DFT results

crystal & space group & system & lab value & functional & remark & result \\
\hline
In₂Cd & Fm3̄m, No. 225 & - & - & DFT (LDA) & - & electronic density of states near the Fermi level (within about 0.2 eV) 0.370 states/eV per atom; Fermi-surface average of v_F 13.35 10⁵ m/s; G_VRH 6.61 GPa; Young's modulus (Voigt–Reuss–Hill average) 19.00 GPa; elastic stiffness constant C11 57.24 GPa; elastic stiffness constant C12 45.44 GPa \\
Na & Im-3m & - & plasma energy 5.7 eV (by fitting optical data) & DFT (r2SCAN) & - & electronic density of states near the Fermi level (within about 0.2 eV) 0.442 states/eV per atom; Fermi-surface average of v_F 11.21 10⁵ m/s; ħω_p (directional average) 6.116 eV; ρ_0λ averaged over transport directions 14.29 10⁻¹⁶ Ω m² \\
PdAg₂Au & P6̄m2, No. 187 & on the lattice of AuAg2In & - & AM05 & doubtful & electronic density of states near the Fermi level (within about 0.2 eV) 0.372 states/eV per atom; Fermi-surface average of v_F 8.901 10⁵ m/s \\
Ca2N & R-3m & +1.5% biaxial strain in the (0001) plane & unstrained Ca2N (R-3m): plasma energy 2.78 eV (Drude-Lorentz fit to reflectivity) & revPBE & - & electronic density of states near the Fermi level (within about 0.2 eV) 0.296 states/eV per atom; Fermi-surface average of v_F 4.786 10⁵ m/s; ħω_p (directional average) 2.709 eV; unscreened plasma energy in the basal plane 3.259 eV; unscreened plasma frequency along c 0.879 eV; ρ_0λ averaged over transport directions 32.73 10⁻¹⁶ Ω m² \\
L10 ZnPt & P4/mmm, No. 123 & - & - & DFT (PBE) & - & electronic density of states near the Fermi level (within about 0.2 eV) 0.214 states/eV per atom; Fermi-surface average of v_F 11.64 10⁵ m/s; ħω_p (directional average) 7.531 eV; unscreened plasma energy in the basal plane 6.764 eV; unscreened plasma frequency along c 8.868 eV; ρ_0λ averaged over transport directions 10.41 10⁻¹⁶ Ω m² \\
C54 TiSi₂ & Fddd, No. 70 & at 12 GPa & TiSi2 (Fddd): longitudinal speed of sound 8.63 km/s (at room temperature, from the elastic constants, on a single crystal), transverse speed of sound 5.34 km/s (at room temperature, from the elastic constants, on a single crystal); TiSi2 (Fddd) at ambient pressure: shear modulus 115 GPa, Young's modulus 278.1 GPa (single crystal, Hill average of Nakamura's measured elastic constants), Poisson's ratio 0.188 (single crystal, Hill average of Nakamura's measured elastic constants) & DFT (PBEsol) & - & electronic density of states near the Fermi level (within about 0.2 eV) 0.347 states/eV per atom; G_VRH 140.1 GPa; Young's modulus (Voigt–Reuss–Hill average) 341.4 GPa; VRH Poisson's ratio 0.219; isotropic aggregate V_P 9.330 km s⁻¹; v_t (polycrystal) 5.596 km s⁻¹ \\
CdSc & Pm3̄m, No. 221 & on the lattice of AgCd & - & DFT (LDA) & - & electronic density of states near the Fermi level (within about 0.2 eV) 1.178 states/eV per atom; Fermi-surface average of v_F 2.954 10⁵ m/s; G_VRH 46.67 GPa; Young's modulus (Voigt–Reuss–Hill average) 127.6 GPa; elastic stiffness constant C11 178.1 GPa; elastic stiffness constant C12 151.0 GPa \\
MoAs & I4₁md, No. 109 & - & - & WC & - & electronic density of states near the Fermi level (within about 0.2 eV) 0.706 states/eV per atom; Fermi-surface average of v_F 3.405 10⁵ m/s \\